DFT (r2SCAN) run on orthorhombic Al4N3P [Pmm2] (remark: without LO-TO splitting) finished: highest phonon wavenumber at q = 0 (without LO–TO splitting) = 697 1/cm
GFN1-xTB (tight binding) run on hexagonal Si5C [P-6m2], under uniaxial strain of -3% in the [1-100] direction (remark: without LO-TO splitting) finished: highest phonon wavenumber at q = 0 (without LO–TO splitting) = 650 1/cm
DFT (PBEsol) run on zinc blende Si0.5Ge0.5, ε_biax = -1.2% in the (110) plane (remark: without LO-TO splitting) finished: highest phonon wavenumber at q = 0 (without LO–TO splitting) = 417 1/cm [measured: Si0.5Ge0.5 (diamond-type random alloy, Fd-3m): highest zone-centre phonon 490 cm⁻¹ (film, 300 K, Raman scattering)]
DFT (PBEsol) run on tetragonal ordered Sc0.2In0.8N [I4/m] (remark: without LO-TO splitting) finished: highest phonon wavenumber at q = 0 (without LO–TO splitting) = 502 1/cm
DFT (PBEsol) run on Y4As3Sb [Cmmm] (remark: without LO-TO splitting) finished: highest phonon wavenumber at q = 0 (without LO–TO splitting) = 206 1/cm
DFT (LDA) run on rhombohedral BaCu2Al [R-3m] (remark: without LO-TO splitting) finished: highest phonon wavenumber at q = 0 (without LO–TO splitting) = 338 1/cm
DFT (PBEsol) run on tetragonal ordered NiS0.5Te0.5 [P-4m2] (remark: without LO-TO splitting) finished: highest phonon wavenumber at q = 0 (without LO–TO splitting) = 434 1/cm
DFT (r2SCAN) run on cubic Li3SbS4 (lithium tetrathioantimonate) [P-43m], ε_biax = +0.5% in the (001) plane (remark: without LO-TO splitting) finished: highest phonon wavenumber at q = 0 (without LO–TO splitting) = 394 1/cm
PET-MAD-S 1.6 (machine-learned potential) run on monoclinic WO3 [P21/c] (remark: doubtful: this method may have relaxed the cell to another structure than the given one; without LO-TO splitting) finished: highest phonon wavenumber at q = 0 (without LO–TO splitting) = 1028 1/cm
DFT (LDA) run on A15 Cr3Ir (remark: without LO-TO splitting) finished: highest phonon wavenumber at q = 0 (without LO–TO splitting) = 267 1/cm
DFT (r2SCAN) run on monoclinic Cu2ZnGeTe3S [Cm], +3.6% [010] uniaxial strain, lateral dimensions fixed (remark: without LO-TO splitting) finished: highest phonon wavenumber at q = 0 (without LO–TO splitting) = 289 1/cm
PET-OMAD-S (machine-learned potential) run on cubic V2MoCr [Fm-3m] (remark: without LO-TO splitting) finished: highest phonon wavenumber at q = 0 (without LO–TO splitting) = 312 1/cm
hybrid DFT (HSE06) run on infinite-layer SrCuO2 [P4/mmm], [110], [001] shear strain component = +6.75% (remark: without LO-TO splitting) finished: highest phonon wavenumber at q = 0 (without LO–TO splitting) = 510 1/cm [measured: unstrained SrCuO2 (Cmcm): highest zone-centre phonon 580 cm⁻¹ (single crystal, polarized far-infrared reflectivity fit)]
DFT (PBEsol) run on LaMn2Ga2 [I4/mmm] (remark: not the ground state; without LO-TO splitting) finished: highest phonon wavenumber at q = 0 (without LO–TO splitting) = 246 1/cm
PET-MAD-S 1.6 (machine-learned potential) run on tetragonal Pt4Sn [I4/m] (remark: without LO-TO splitting) finished: highest phonon wavenumber at q = 0 (without LO–TO splitting) = 154 1/cm
DFT (PBEsol) run on monoclinic RbAg2AuS2 [C2/m], ε_biax = -1.6% in the (010) plane (remark: without LO-TO splitting) finished: highest phonon wavenumber at q = 0 (without LO–TO splitting) = 355 1/cm
MACE-MPA-0 (machine-learned potential) run on rhombohedral Pb4ZnSSe4 [R3m] (remark: without LO-TO splitting) finished: highest phonon wavenumber at q = 0 (without LO–TO splitting) = 213 1/cm
r²SCAN+D3(BJ) run on monoclinic ordered W0.5Mo0.5Se2 [Cm], under 6 GPa (remark: without LO-TO splitting) finished: highest phonon wavenumber at q = 0 (without LO–TO splitting) = 352 1/cm
hybrid DFT (HSE06) run on Ta2AlC MAX phase, ε_biax = -2.4% in the (10-10) plane (remark: without LO-TO splitting) finished: highest phonon wavenumber at q = 0 (without LO–TO splitting) = 733 1/cm
DFT (r2SCAN) run on trigonal ordered Zr1.5Ti0.5BiP [P3m1] (remark: without LO-TO splitting) finished: highest phonon wavenumber at q = 0 (without LO–TO splitting) = 376 1/cm
r²SCAN+rVV10 run on rhombohedral Cu2WBr6 [R-3] (remark: without LO-TO splitting) finished: highest phonon wavenumber at q = 0 (without LO–TO splitting) = 215 1/cm
DFT (PBEsol) run on tetragonal Au2NiIn [I4/mmm] (remark: without LO-TO splitting) finished: highest phonon wavenumber at q = 0 (without LO–TO splitting) = 176 1/cm
DFT (PBEsol) run on tetragonal PtZnSi4N4 [P4_2/mcm] (remark: without LO-TO splitting) finished: highest phonon wavenumber at q = 0 (without LO–TO splitting) = 1308 1/cm
DFT (r2SCAN) run on monoclinic CuSn2GaO4 [C2/m], under uniaxial strain of +1% in the [001] direction (remark: without LO-TO splitting) finished: highest phonon wavenumber at q = 0 (without LO–TO splitting) = 651 1/cm
hybrid DFT (HSE06) run on RbNa2AgO2 [Pnnm] (remark: without LO-TO splitting) finished: highest phonon wavenumber at q = 0 (without LO–TO splitting) = 560 1/cm
SOGGA run on tetragonal SrMgSb [I4/mmm] (remark: without LO-TO splitting) finished: highest phonon wavenumber at q = 0 (without LO–TO splitting) = 230 1/cm
MACE-MPA-0 (machine-learned potential) run on monoclinic KRbPdO2 [C2/m] (remark: without LO-TO splitting) finished: highest phonon wavenumber at q = 0 (without LO–TO splitting) = 427 1/cm
PET-OMat-S (machine-learned potential) run on orthorhombic ordered In0.5Al0.5P0.5Sb0.5 [Pmc2_1] (remark: without LO-TO splitting) finished: highest phonon wavenumber at q = 0 (without LO–TO splitting) = 358 1/cm
hybrid DFT (HSE06) run on trigonal CsAgHfF6 [P312], [1-100], [11-20] shear strain component = +2.25% (remark: without LO-TO splitting) finished: highest phonon wavenumber at q = 0 (without LO–TO splitting) = 576 1/cm
EAM (force field) run on Au5Ag [Cmmm], -0.5% uniaxial strain along [010] (remark: without LO-TO splitting) finished: highest phonon wavenumber at q = 0 (without LO–TO splitting) = 143 1/cm
PET-OMat-S (machine-learned potential) run on cubic Hf4N [Pm-3m], under uniaxial strain of -1.5% in the [001] direction (remark: without LO-TO splitting) finished: highest phonon wavenumber at q = 0 (without LO–TO splitting) = 512 1/cm
MACE-MPA-0+D3(BJ) (machine-learned potential) run on hexagonal SrLiBi [P6_3/mmc] (remark: without LO-TO splitting) finished: highest phonon wavenumber at q = 0 (without LO–TO splitting) = 347 1/cm